Calculations on monoclinic Hf₂TiRu₆Fe₃C₃ in C2/m, no. 12 with PET-OMat-S (machine-learned potential) yield a mean atomic volume of 13 Å³/atom. With HSE06, we obtain for monoclinic MgAl₂SeS₃ in Cm, no. 8 a mean atomic volume of 23 Å³/atom. With PBEsol, we obtain for orthorhombic TiNbNi in Ima2, no. 46 a mean atomic volume of 15 Å³/atom. With r²SCAN, we obtain for monoclinic CrZn₄Ir₄ in Cm, no. 8 a mean atomic volume of 14 Å³/atom. With PBEsol, we obtain for tetragonal Sc₅As₄Se in I4/m, no. 87 a mean atomic volume of 20 Å³/atom. Calculations on rhombohedral NaAg₃ZrSe₃S in R3m, no. 160 with PBEsol yield a mean atomic volume of 26 Å³/atom. With MEAM (force field), we obtain for CoPt in R3m a mean atomic volume of 13 Å³/atom. Experimentally, CoPt (P4/mmm) has a volume of 13.34 Å³/atom (diffraction). With HSE06, we obtain for monoclinic LuInTe₂ in Cm, no. 8 a mean atomic volume of 34 Å³/atom. Calculations on orthorhombic Ba₃Au₃In₆Si₂Ge in Fmm2, no. 42 with PET-OMat-S (machine-learned potential) yield a mean atomic volume of 26 Å³/atom. With r2SCAN+D3(BJ)-ATM, we obtain for tetragonal Nb₇Mo in I4/mmm, no. 139 a mean atomic volume of 17 Å³/atom. Calculations on orthorhombic NiPtPd₄Tl₂ in Cmmm, no. 65 with PBEsol yield a mean atomic volume of 16 Å³/atom. Calculations on trigonal Pt₃Pd₂Cu in P-3m1, no. 164 with MACE-MPA-0 (machine-learned potential) yield a mean atomic volume of 15 Å³/atom. Calculations on rhombohedral RbNa₂Au₃BiSb in R3m, no. 160 with LDA yield a mean atomic volume of 25 Å³/atom. With PET-OMat-S+D3(BJ) (machine-learned potential), we obtain for Cd4ZnSe2Te3 in R3m a mean atomic volume of 31 Å³/atom. Calculations on TiSnS3Se in Imm2 with PET-OMat-S (machine-learned potential) yield a mean atomic volume of 23 Å³/atom. With PBEsol, we obtain for rhombohedral lithium niobite in R3m, no. 160 a mean atomic volume of 10 Å³/atom. Experimentally, LiNbO2 (P63/mmc) has a volume of 9.66 Å³/atom (diffraction). Calculations on tetragonal Hf₂TaNbN₂ in P4mm, no. 99 with PBEsol yield a mean atomic volume of 14 Å³/atom. Calculations on cubic NbFeCoGa in F-43m, no. 216 with PBEsol yield a mean atomic volume of 13 Å³/atom. Calculations on tetragonal ordered CdS₀.₅Se₀.₅ in I-42d, no. 122 with LDA yield a mean atomic volume of 25 Å³/atom. With r²SCAN, we obtain for tetragonal bismuth oxyselenide in I4/mmm, no. 139 a mean atomic volume of 19 Å³/atom. In the lab, it shows a volume of 18.49 Å³/atom (diffraction). With EAM (force field), we obtain for Pt10NiPd in Cm a mean atomic volume of 15 Å³/atom. Calculations on Ta4C2Se3S in Pm with HSE06+D3(BJ) yield a mean atomic volume of 16 Å³/atom. Calculations on δ1-molybdenum mononitride with PBEsol yield a mean atomic volume of 10 Å³/atom. Experiment gives MoN (P63mc) a volume of 10.01 Å³/atom (diffraction). With r²SCAN, we obtain for rhombohedral Pt₃B₂ in R-3c, no. 167 a mean atomic volume of 12 Å³/atom.